B20 CoSi in P213 by r²SCAN+rVV10 => spin moment of Co 0.00 μB
spinel cobalt chromite in Fd-3m by PBE+U => spin moment of Co 2.45 μB, spin moment of Cr 2.47 μB
Co4Nb2O9 in P-3c1 by HSE06+D3 (remark: D3 may have made this false) => spin moment of Co 2.60 μB; vs lab value: ordered moment 2.52 μB (for Co, the larger of two Co sites' moments, at 5 K, by neutron diffraction, on a powder)
Co2FeSi in Fm-3m by vdW-DF-cx => spin moment of Co 1.33 μB, spin moment of Fe 2.73 μB; vs lab value: ordered moment 1.2 μB (L2_1 full Heusler, for Co, 300 K, XMCD at L2), ordered moment 2.6 μB (L2_1 full Heusler, for Fe, 300 K, XMCD at L2)